Task: estimate the optB88-vdW result for trigonal TiS2 (P-3m1, No. 164) (remark: doubtful).
Answer: density of states within about 0.2 eV of the Fermi level 0.126 states/eV per atom

Q: What does DFT (PBEsol) give for Ni (Fm-3m)?
A: The density of states within about 0.2 eV of the Fermi level is 1.659 states/eV per atom, the mean Fermi velocity is 2.849 10⁵ m/s, the spin polarisation near the Fermi level is -79.51 % and the largest spin moment on one atom is 0.604 μB.
In experiments on Ni (Fm-3m), the ordered moment is 0.62 μB (for Ni, neutron scattering).